Calculated properties

Formula	Symmetry	Case	Functional	V/N [Å^3/atom]	measured
Mo2O3F	P2_1, #4	-	r2SCAN	11.6	-
rocksalt SrTe	Fm-3m, #225	-	r2SCANh	37.7	-
La3YCr4O16	P-4	-	r2SCAN+U	13.0	-
CaNd3Te4	Pm-3m, #221	-	r2SCAN	32.2	-
Mg3Nb6O11	P-3m1	-	r2SCAN+rVV10	11.8	volume = 11.80 Å³/atom (diffraction)
NiPtO3	R3c, #161	-	HSE06	10.3	-
MgZr2H6	P-3m1, #164	-	PBEsol	8.9	-
ScNb4C4N	I4/mmm, #139	-	PBEsol	11.0	-
SrCaPbMoO6	Pc, #7	-	r2SCAN	14.2	-
K2BaO	Cmcm, #63	-	r2SCAN	49.7	-
Fe3Co2NiSi2	P4_2/mcm, #132	-	r2SCAN	11.0	-
YTh4N5	R-3m, #166	-	r2SCAN	16.8	-
Cs2PbGe	P-42c, #112	-	r2SCAN	46.1	-
CuAlTeSe	I2_12_12_1, #24	-	r2SCAN+rVV10	24.1	-
CaY6O6N2	Fm-3m	-	r2SCAN	14.6	-
Lu2O2Se	P6_3/mmc, #194	-	r2SCAN+rVV10	16.0	-
Th2Pa2SnN4Te	P4/mmm, #123	-	r2SCAN	20.6	-
TaW3O9F3	R3m, #160	spin polarization neglected	r2SCAN	14.5	-
Y2Te3	Immm, #71	-	HSE06+D3	32.8	-
kamiokite (Fe2Mo3O8)	-	-	r2SCAN	11.0	volume = 11.20 Å³/atom (diffraction)
LaCu2O4	C2/m, #12	-	r2SCAN	13.3	-
Li3Pd2CuH9	P4/mmm, #123	-	r2SCAN	8.1	-
BTe	P6_3/mmc, #194	-	HSE06+D3	19.5	-
spinel ZnCo2S4	-	-	r2SCAN	15.7	-